Task: estimate the PBEsol result for SnSi3O8 (space group Immm) (+1.5% biaxial strain in the (010) plane).
Answer: volume 9.1 Å³ per atom

Task: estimate the rigid-ion Morse (force field) result for rutile GeO2 (under uniaxial strain of -2% in the [100] direction).
Answer: volume 9.3 Å³ per atom
Experiment gives unstrained GeO2 (P42/mnm) a volume of 9.22 Å³/atom (diffraction).

Q: What does PBE give for kagome FeGe?
A: The volume is 14.4 Å³ per atom.
In the lab, FeGe (P213) shows a volume of 12.89 Å³/atom (diffraction).

Task: estimate the PET-MAD-S 1.6 (machine-learned potential) result for InGa3O6 (space group Cm).
Answer: volume 11.4 Å³ per atom

Q: What does vdW-DF-cx give for ZnMgO2 (space group No. 156)?
A: The volume is 12.0 Å³ per atom.

Q: What does GFN1-xTB (tight binding) give for Al2In3P5 (space group No. 160)?
A: The volume is 24.4 Å³ per atom.

Q: What does PBEsol give for HfZr3O8 (space group P-4m2) (+2.25% biaxial strain in the (100) plane)?
A: The volume is 11.3 Å³ per atom.

Q: What does PBE give for Ge3Si3N8 (space group No. 146) (biaxially strained by +0.5% in the (0001) plane)?
A: The volume is 10.8 Å³ per atom.